{"formula": "Sr2PbTiO6", "sg": "P4mm", "xc": "SevenNet-l3i5 (machine-learned potential)", "remark": "without LO-TO splitting", "highest optical phonon frequency at Γ [cm-1]": 793}
{"formula": "rutile GeO2", "case": "under biaxial strain of -1.2% in the (001) plane", "xc": "DFT-PBEsol", "remark": "without LO-TO splitting", "highest optical phonon frequency at Γ [cm-1]": 840, "measured": "unstrained GeO2 (rutile-type, P42/mnm): highest zone-centre phonon 873 cm⁻¹ (300 K, micro-Raman spectroscopy)"}
{"formula": "SrSnTi2O6", "sg": "Fm-3m", "xc": "DFT-PBE", "remark": "without LO-TO splitting", "highest optical phonon frequency at Γ [cm-1]": 797}
{"formula": "ZnAl2S4", "sg": "Fd-3m", "xc": "vdW-DF-cx", "remark": "without LO-TO splitting", "highest optical phonon frequency at Γ [cm-1]": 449}
{"formula": "Si5Ge3", "sg": "P-43m", "case": "at 0.5 GPa", "xc": "GFN1-xTB (tight binding)", "remark": "without LO-TO splitting", "highest optical phonon frequency at Γ [cm-1]": 417}
{"formula": "Mn3CoO4", "sg": "R-3m", "xc": "MACE-MPA-0 (machine-learned potential)", "remark": "without LO-TO splitting", "highest optical phonon frequency at Γ [cm-1]": 459}
{"formula": "Fe2CoPt", "sg": "R3m", "xc": "PET-OMat-S (machine-learned potential)", "remark": "without LO-TO splitting", "highest optical phonon frequency at Γ [cm-1]": 262}
{"formula": "wurtzite AlAs", "sg": "P63mc", "xc": "DFT-PBE", "remark": "without LO-TO splitting", "highest optical phonon frequency at Γ [cm-1]": 349, "measured": "AlAs (zinc blende, F-43m): highest zone-centre phonon 363 cm⁻¹ (Raman)"}
{"formula": "TiO2", "sg": "Fm-3m", "case": "in the ZrO2 lattice", "xc": "DFT-r2SCAN", "remark": "without LO-TO splitting", "highest optical phonon frequency at Γ [cm-1]": 454, "measured": "unstrained TiO2 (P42/mnm): highest zone-centre phonon 828 cm⁻¹ (300 K, polarised Raman)"}
{"formula": "HMnO2", "sg": "Cmcm", "xc": "PET-OMat-S (machine-learned potential)", "remark": "without LO-TO splitting", "highest optical phonon frequency at Γ [cm-1]": 1628, "measured": "HMnO2 (gamma-HMnO2, P21/c): highest zone-centre phonon 2650 cm⁻¹ (powder, FTIR)"}
{"formula": "rhombohedral Al4C3", "case": "+3% [0001] uniaxial strain, lateral dimensions fixed", "xc": "DFT-PBEsol", "remark": "without LO-TO splitting", "highest optical phonon frequency at Γ [cm-1]": 788, "measured": "unstrained Al4C3 (R-3m): highest zone-centre phonon 864.4 cm⁻¹ (powder, Raman)"}
{"formula": "CaGaGeH", "sg": "P3m1", "xc": "DFT (LDA)", "remark": "without LO-TO splitting", "highest optical phonon frequency at Γ [cm-1]": 1227}
{"formula": "In4Al2P5As", "sg": "Pmm2", "xc": "PET-MAD-S 1.6 (machine-learned potential)", "remark": "without LO-TO splitting", "highest optical phonon frequency at Γ [cm-1]": 424}
{"formula": "wurtzite AlN", "case": "+1% strain applied along the [0001] axis", "xc": "DFT-PBEsol", "remark": "without LO-TO splitting", "highest optical phonon frequency at Γ [cm-1]": 708, "measured": "AlN (F-43m): highest zone-centre phonon 646 cm⁻¹ (film, infrared spectroscopic ellipsometry)"}
{"formula": "MgZnO2", "sg": "Pmc21", "case": "+1.6% uniaxial strain along [100], other dimensions held", "xc": "PET-MAD-S 1.6 (machine-learned potential)", "remark": "without LO-TO splitting", "highest optical phonon frequency at Γ [cm-1]": 546}
{"formula": "CaMgAsBr", "sg": "Pmm2", "xc": "DFT-PBEsol", "remark": "without LO-TO splitting", "highest optical phonon frequency at Γ [cm-1]": 338}
{"formula": "antifluorite Li2Se", "sg": "Fm-3m", "xc": "SevenNet-l3i5 (machine-learned potential)", "remark": "without LO-TO splitting", "highest optical phonon frequency at Γ [cm-1]": 336}
{"formula": "Ba2ZrVO6", "sg": "P4/mmm", "xc": "PET-OMat-S (machine-learned potential)", "remark": "without LO-TO splitting", "highest optical phonon frequency at Γ [cm-1]": 721}
{"formula": "B2 RuAl", "sg": "Pm-3m", "case": "under biaxial strain of +1% in the (111) plane", "xc": "DFT-PBEsol", "remark": "without LO-TO splitting", "highest optical phonon frequency at Γ [cm-1]": 329}
{"formula": "ScInN2", "sg": "C2/m", "case": "-0.75% biaxial strain in the (001) plane", "xc": "DFT-PBEsol", "remark": "without LO-TO splitting", "highest optical phonon frequency at Γ [cm-1]": 591}
{"formula": "Zn3S2Se", "sg": "P3m1", "xc": "DFT-PBEsol", "remark": "without LO-TO splitting", "highest optical phonon frequency at Γ [cm-1]": 331}
{"formula": "K2CuAs", "sg": "Cmcm", "case": "under biaxial strain of -0.75% in the (001) plane", "xc": "DFT-PBE", "remark": "without LO-TO splitting", "highest optical phonon frequency at Γ [cm-1]": 266}
{"formula": "Nb2TiRe", "sg": "P2/m", "xc": "PET-OMAD-S (machine-learned potential)", "remark": "without LO-TO splitting", "highest optical phonon frequency at Γ [cm-1]": 241}
{"formula": "Ga2AlAs3", "sg": "Imm2", "xc": "PET-OMAD-S (machine-learned potential)", "remark": "without LO-TO splitting", "highest optical phonon frequency at Γ [cm-1]": 347}
{"formula": "1T-TiS2", "case": "under biaxial strain of +2% in the (0001) plane", "xc": "r2SCAN+rVV10", "remark": "without LO-TO splitting", "highest optical phonon frequency at Γ [cm-1]": 361}
{"formula": "neighborite (NaMgF3)", "case": "under biaxial strain of +2.25% in the (001) plane", "xc": "DFT-r2SCAN", "remark": "without LO-TO splitting", "highest optical phonon frequency at Γ [cm-1]": 484}
{"formula": "wurtzite BN", "case": "under biaxial strain of -0.75% in the (0001) plane", "xc": "PBE+D3(BJ)", "remark": "without LO-TO splitting", "highest optical phonon frequency at Γ [cm-1]": 1132, "measured": "unstrained BN (hexagonal, AA' stacking, P63/mmc): highest zone-centre phonon 1367 cm⁻¹ (infrared spectroscopy)"}
{"formula": "Pb3Sn3STe5", "sg": "Pmmm", "xc": "PET-OMAD-S (machine-learned potential)", "remark": "without LO-TO splitting", "highest optical phonon frequency at Γ [cm-1]": 139}
{"formula": "MoWS4", "sg": "P-6m2", "case": "+1% biaxial strain parallel to (0001), zero out-of-plane strain", "xc": "PBE+D3(BJ)", "remark": "without LO-TO splitting", "highest optical phonon frequency at Γ [cm-1]": 462}
{"formula": "Mo3SiC4", "sg": "P-43m", "xc": "PET-OMat-S (machine-learned potential)", "remark": "without LO-TO splitting", "highest optical phonon frequency at Γ [cm-1]": 690}
{"formula": "AuAgCd2", "sg": "Fm-3m", "xc": "DFT-PBEsol", "remark": "without LO-TO splitting", "highest optical phonon frequency at Γ [cm-1]": 133}
{"formula": "SiGe5N8", "sg": "I-4", "xc": "DFT-PBEsol", "remark": "without LO-TO splitting", "highest optical phonon frequency at Γ [cm-1]": 865}